First-principles data

Compound; Symmetry; experimental value; Method; Calculated energy gap [eV]
Mg2In4Se3S5; Cm; -; DD-r2SCANH with spin-orbit coupling; 1.80
Ge1 Ru2 Zr1; No. 225; -; r²SCAN; 0.12
Be3SiAs2Te2; P-4m2; -; an optimally tuned hybrid with spin-orbit coupling; 1.56
Hg2 O12 Re3; No. 147; -; r²SCAN; 3.29
B6 K3 Nb2 O18 Ta1; No. 2; -; an optimally tuned hybrid with spin-orbit coupling; 5.73
LaYAl2O6; Pmc21; -; HSE06; 6.51
Hf10CuGa2Sb5; Cm; -; HSE06; 0.00
F4 Mo1 Tl1; No. 14; -; HSE06; 3.69
Ba4 O12 Pb1 Po1 Zr2; No. 146; -; r2SCANh; 2.77
K3VO4; Pnma; -; HSE06; 5.72
Tl2BaSnTe4; Pnma; -; G0W0 with spin-orbit coupling; 1.48
Co1 Pd3; No. 194; -; r²SCAN; 0.00
Al5 O12 Sc3; No. 230; -; HSE06; 5.88
H24 Ni7 Sr8; No. 221; -; PBEsol; 0.00
wurtzite BAs; P63mc; BAs (zincblende, F-43m): band gap 1.83 eV (single crystal, UV-Vis transmission); HSEsol; 1.68
HgCd3Sb4AsP3; P21; -; HSE06; 1.03